First-principles data

DD-r²SCANH with spin-orbit coupling run on B1 F4 Ga1 in #62 finished: lowest direct band-to-band transition energy minus band gap in DD-r2SCANH = 0.01 eV
HSE06 hybrid DFT run on Bi3 Sb1 Te6 in #11 finished: calculated min. direct gap = 1.00 eV
r²SCAN+rVV10 run on H1 I2 La1 in #194 finished: net spin moment = 0.00 Bohr magnetons per atom
the study of doping limits (r²SCAN, against HSE06's band edges) run on Ba3AgSbO6 in R-3c finished: n-type dopability limit below the conduction-band minimum (CBM) = 1.82 eV
r2SCAN meta-GGA run on LiY4AlSi2 in I4/mcm finished: net spin moment = 0.00 Bohr magnetons per atom
r2SCAN meta-GGA run on C1 Mo1 N2 Nb2 in #25 finished: average volume per atom = 10.7 Å³/atom
r2SCAN meta-GGA run on B2 NiSi in Pm-3m finished: average volume per atom = 11.0 Å³/atom; vs experimental value: NiSi (Pnma): volume 12.09 Å³/atom (diffraction)
HSE06 hybrid DFT run on Cu2 Hf1 K2 Te4 in #132 finished: calculated min. direct gap = 2.10 eV
r2SCAN meta-GGA run on Nb1 Si2 Ta3 in #42, (1 0 3) surface plane finished: surface energy per unit area = 2.73 J/m2
r2SCAN meta-GGA run on B2 P1 Re1 W4 in #140, (1 1 1) surface plane finished: surface energy per unit area = 2.20 J/m2
a model fitted to full electron-phonon transport (PBEsol, on bands fitted to HSE06's) run on Cd1 Cl3 Rb1 in #62, carriers: electrons finished: optimal orientation-averaged n-type S²σ from a model fitted to full e-ph matrix elements = 1.4 μW/(cm K²)
r²SCAN+rVV10 run on AlV2Se4 in P21/m finished: ρ_calc = 4.98 g/cm^3, energy relative to competing phases = 30 meV atom⁻¹, cohesive energy (E_coh) = 4.49 eV/atom, DOS at the Fermi level = 0.44 per eV per atom
HSE06 hybrid DFT run on ZnB2O4 in I-4 finished: calculated E_gap = 7.05 eV
r2SCAN meta-GGA run on Pt4Cu4Al in I4/mmm finished: shear elastic modulus = 48 GPa, elastic modulus (E) = 134 GPa
r2SCAN meta-GGA run on MgSn2F9 in P-1 finished: average volume per atom = 14.6 Å³/atom
r2SCAN meta-GGA run on Cu1 F3 Sr2 Te1 in #129, (1 0 2) surface plane finished: surface energy per unit area = 0.47 J/m2
HSE06 hybrid DFT run on N4 Si1 Sn1 Zn2 in #7 finished: net spin moment = 0.00 Bohr magnetons per atom
r²SCAN+rVV10 run on Re1 S1 Se1 in #216, (1 0 0) surface plane finished: workfunction = 5.00 eV
r²SCAN+rVV10 run on Cd1 Hg1 Se1 Te1 in #24 finished: ρ_calc = 6.84 g/cm^3, energy relative to competing phases = 46 meV atom⁻¹, cohesive energy (E_coh) = 2.22 eV/atom
r2SCAN meta-GGA run on Ba4 Pd1 Pt3 Si4 in #1 finished: ρ_calc = 7.25 g/cm^3, energy relative to competing phases = 68 meV atom⁻¹, cohesive energy (E_coh) = 4.94 eV/atom, DOS at the Fermi level = 0.36 per eV per atom
DD-r²SCANH with spin-orbit coupling run on Ag2 Cd1 S3 Se1 Si1 in #8 finished: calculated E_gap = 2.21 eV
r²SCAN+rVV10 run on As8 Sb1 Si2 Te6 Y1 in #143 finished: net spin moment = 0.00 Bohr magnetons per atom
r2SCAN meta-GGA run on Al6 Be8 Mg3 N16 Si2 in #164 finished: average volume per atom = 8.9 Å³/atom
DFT (PBEsol) run on BaNi2B2 in Cmcm finished: average volume per atom = 15.8 Å³/atom
r2SCAN meta-GGA run on Li22Be10O21 in C2 finished: net spin moment = 0.00 Bohr magnetons per atom
r2SCAN meta-GGA run on Co7 Ge2 in #63 finished: ρ_calc = 9.13 g/cm^3, energy relative to competing phases = 94 meV atom⁻¹, cohesive energy (E_coh) = 4.49 eV/atom, DOS at the Fermi level = 0.70 per eV per atom
r2SCAN meta-GGA run on Zn3Ta4O13 in P-1, (011) surface finished: ionization energy = 7.12 eV
r2SCAN meta-GGA run on Al1 Re2 in #139, (1 0 5) surface plane finished: surface energy per unit area = 3.09 J/m2
r²SCANh run on Ge53Te in F-43m finished: E_form = 0.04 eV/atom
DFT (PBEsol) run on Zr3GeO8 in I-42m finished: calculated E_gap = 4.06 eV
r2SCAN meta-GGA run on Pd2 Y3 in #127, elements: metals finished: lowest energy change on exchanging the positions of two dissimilar atoms = 1.65 eV
r²SCAN, of the electrons alone, at long wavelengths run on Sr2LaTaO6 in Pc finished: refractive index anisotropy (Δn) = 0.049, n = 2.006